## Cu2AuAl (space group P4/nmm)
r²SCAN results
calculated band-gap energy: 0.00 eV

## K₂SbTl (space group Fm3̄m)
HSE results
calculated band-gap energy: 1.14 eV

## SSeTh (space group P2₁/c)
HSE results
calculated band-gap energy: 2.64 eV

## Cl₂CsI₃Li₄ (space group P4̄m2)
HSE results
calculated band-gap energy: 5.38 eV

## Cl₂OPd₂ (space group I4₁/amd)
HSE results
calculated band-gap energy: 2.50 eV

## MnO₃Se (space group Cc)
r2SCAN+U results
calculated band-gap energy: 3.79 eV

## thoreaulite (O₆SnTa₂)
GGA-PBE results
calculated band-gap energy: 2.37 eV

## CO₃Sr (space group R3m)
HSE results
calculated band-gap energy: 6.26 eV

## LuOCl (space group P-3m1)
r2SCAN+rVV10 results
calculated band-gap energy: 4.92 eV

## CdLi₂O₄Si (space group Pmn2₁)
HSE results
calculated band-gap energy: 4.58 eV

## BrCaCl₃Cs₂ (space group Cmcm)
HSEsol results
calculated band-gap energy: 5.92 eV

## Cl₄Li₂Sr (space group I4̄2m)
HSE results
calculated band-gap energy: 6.30 eV

## K₂PtSb (space group Cmcm)
r2SCAN+rVV10 results
calculated band-gap energy: 0.00 eV

## LuO₁₁Sr₂Ta₃ (space group P2₁/m)
HSE results
calculated band-gap energy: 5.54 eV

## Au₃RbSe₂ (space group P3̄m1)
HSEsol results
calculated band-gap energy: 2.06 eV

## AuCl₆CuK₂ (space group P2₁/c)
HSEsol results
calculated band-gap energy: 1.55 eV

## CsLuSe₂ (space group P6₃/mmc)
HSEsol results
calculated band-gap energy: 2.56 eV

## FeTeSe (space group P213)
HSE results
calculated band-gap energy: 0.34 eV

## Ga2TeSe2 (space group I41md)
HSEsol results
calculated band-gap energy: 2.51 eV

## CuTaS2 (space group P63/mmc)
HSE results
calculated band-gap energy: 1.15 eV

## KRbTe (space group P6₃/mmc)
HSE results
calculated band-gap energy: 2.34 eV

## AsBr₅K₂ (space group I4mm)
HSEsol results
calculated band-gap energy: 3.34 eV

## CaMg₂O₆Te (space group R3)
HSE results
calculated band-gap energy: 5.04 eV

## Au₄Se₃Tl₂ (space group Pmmn)
HSE results
calculated band-gap energy: 1.49 eV

## LuPrSe₃ (space group Cmcm)
HSE results
remark: 4f levels left out
calculated band-gap energy: 1.01 eV
measured: optical gap = 1.56 eV (at an unstated temperature, by diffuse reflectance)

## thortveitite-type Mn2P2O7 (space group C2/m)
r2SCAN+U+rVV10 results
calculated band-gap energy: 4.19 eV

## Nb3O6N (space group Imm2)
r²SCAN results
calculated band-gap energy: 1.33 eV

## CrO₃W (space group R3̄)
r2SCAN+U results
calculated band-gap energy: 2.40 eV

## GaGeNa₃O₅ (space group Pna2₁)
r2SCANh results
calculated band-gap energy: 4.23 eV

## BeSe₂Zn (space group I4̄2d)
HSE results
calculated band-gap energy: 3.57 eV

## BiLaO₆Ra₂ (space group C2/m)
r²SCAN results
calculated band-gap energy: 2.69 eV

## Ba₂CO₆Si (space group P1)
HSE results
calculated band-gap energy: 6.46 eV